{"compound": "Ga1 P1 S1 Zn1", "space_group": "R3m", "method": "HSE06@PBE", "calculated minimum direct band gap [eV]": 2.784}
{"compound": "antifluorite magnesium silicide", "system": "(110) facet, 4.5-Å-thick slab", "method": "PBEsol", "calculated minimum direct band gap [eV]": 0.608, "lab value": "bulk Mg2Si (fluorite, Fm-3m): smallest direct gap 2.1 eV (Γ15 to Γ1 transition, from optical spectra)"}
{"compound": "Cu1 I1 Lu1 N1", "space_group": "P3m1", "system": "(112̄0) facet, 3.7-Å-thick slab", "method": "PBE+D3(BJ)", "calculated minimum direct band gap [eV]": 1.944}
{"compound": "ordered Sc₀.₅In₀.₅N", "space_group": "R3̄m", "system": "(112̄0) facet, 8.1-Å-thick slab", "method": "PBE", "remark": "doubtful: the gap is so narrow that the bands may be crossed or inverted", "calculated minimum direct band gap [eV]": 0.056}
{"compound": "Al1 As4 Ga1 In2", "space_group": "Cm", "system": "(010) facet, 6.3-Å-thick slab", "method": "PBE", "calculated minimum direct band gap [eV]": 0.707}
{"compound": "ordered TaAs₀.₅P₀.₅", "space_group": "Imm2", "system": "(010) facet, 3.4-Å-thick slab", "method": "PBEsol", "remark": "doubtful: the gap is so narrow that the bands may be crossed or inverted", "calculated minimum direct band gap [eV]": 0.070}
{"compound": "berndtite (tin disulfide)", "space_group": "P3̄m1", "system": "2D slab, 5-layer", "method": "HSE06@PBE", "calculated minimum direct band gap [eV]": 2.469, "lab value": "bulk SnS2 (P-3m1): smallest direct gap 2.88 eV (optical measurement)"}
{"compound": "ordered Sn₀.₅Ge₀.₅Se", "space_group": "P2₁/m", "system": "2D slab, layer number N = 1", "method": "HSE06@PBE", "calculated minimum direct band gap [eV]": 1.652}
{"compound": "2H-zinc selenide", "system": "(101̄0) facet, 13.8-Å-thick slab", "method": "HSE06@PBE", "calculated minimum direct band gap [eV]": 2.645, "lab value": "bulk ZnSe (wurtzite, P63mc): band gap 2.83 eV"}
{"compound": "Be1 Li1 P1", "space_group": "P4/nmm", "system": "(100) facet, 9.0-Å-thick slab", "method": "HSE06@PBE", "calculated minimum direct band gap [eV]": 2.291}
{"compound": "Ga4AlAs5", "space_group": "I-4", "method": "PBEsol", "calculated minimum direct band gap [eV]": 0.694, "lab value": "Al0.2Ga0.8As (alloy, F-43m): band gap 1.76 eV (film, low temperature, -400 mV bias, photocurrent onset)"}
{"compound": "Li2 N2 Sn1", "space_group": "P3̄m1", "system": "(112̄0) facet, 9.8-Å-thick slab", "method": "HSE06", "calculated minimum direct band gap [eV]": 1.981}
{"compound": "anatase-type tin dioxide", "system": "(001) facet, 10.4-Å-thick slab", "method": "HSE06", "remark": "doubtful: the step to a band edge, which was taken from another method's bands, may not hold here", "calculated minimum direct band gap [eV]": 1.202, "lab value": "bulk SnO2 (rutile, P42/mnm): band gap 3.7 eV"}
{"compound": "ordered In₀.₄Al₀.₆As", "space_group": "Imm2", "system": "(100) facet, 6.2-Å-thick slab", "method": "LDA", "calculated minimum direct band gap [eV]": 0.603}
{"compound": "Sb2SeTe2", "space_group": "Cm", "method": "HSE06", "calculated minimum direct band gap [eV]": 0.378, "lab value": "Sb2SeTe2 (alloy, R-3m): band gap 0.24 eV (300 K, infrared transmission)"}
{"compound": "Sb2 Se2 Sn1 Te2", "space_group": "R3m", "method": "HSE06", "remark": "doubtful: the gap is so narrow that the bands may be crossed or inverted", "calculated minimum direct band gap [eV]": 0.122}
{"compound": "Ca1 P4 Sr1 Zn4", "space_group": "C2/m", "system": "(010) facet, 4.0-Å-thick slab", "method": "HSE06@PBE", "calculated minimum direct band gap [eV]": 2.336}
{"compound": "TiO2-II", "space_group": "Pbcn", "system": "(001) surface, 4.9 Å film", "method": "LDA", "calculated minimum direct band gap [eV]": 2.423, "lab value": "bulk TiO2 (anatase, I41/amd): smallest direct gap 3.5 eV"}
{"compound": "Pb1 S3 Sn2", "space_group": "P3̄m1", "system": "(101̄0) facet, 14.5-Å-thick slab", "method": "optB86b-vdW", "calculated minimum direct band gap [eV]": 0.745}
{"compound": "Cd1 F4 Sr1", "space_group": "R3̄m", "system": "(112̄0) facet, 5.9-Å-thick slab", "method": "HSE06@PBE", "calculated minimum direct band gap [eV]": 6.235}
{"compound": "boron nitride", "space_group": "F4̄3m", "system": "(110) facet, 6.4-Å-thick slab", "method": "LAK", "calculated minimum direct band gap [eV]": 3.471, "lab value": "BN (hexagonal (h-BN), P63/mmc): smallest direct gap 6.45 eV (film, doped, 300 K, photocurrent excitation spectroscopy)"}
{"compound": "gallium(II) sulfide", "space_group": "R3̄m", "method": "LDA (VWN)", "calculated minimum direct band gap [eV]": 1.170, "lab value": "GaS (3-layer polytype, R-3m): band gap 2.55 eV (film, room-temperature photoluminescence)"}
{"compound": "Cd2 Sb2 Sr1", "system": "(112̄0) slab, about 9 Å thick, with phosphorus in place of the outermost antimony", "method": "HSE06", "calculated minimum direct band gap [eV]": 1.143}
{"compound": "Ga2AlP3", "space_group": "Imm2", "system": "(010) surface, 11.7 Å film", "method": "PBE", "calculated minimum direct band gap [eV]": 1.773}